Computed values

KSbSe<sub>2</sub> (P-1) | r2SCAN meta-GGA | volume 32 Å³ per atom [experiment: volume = 30.48 Å³/atom (diffraction)]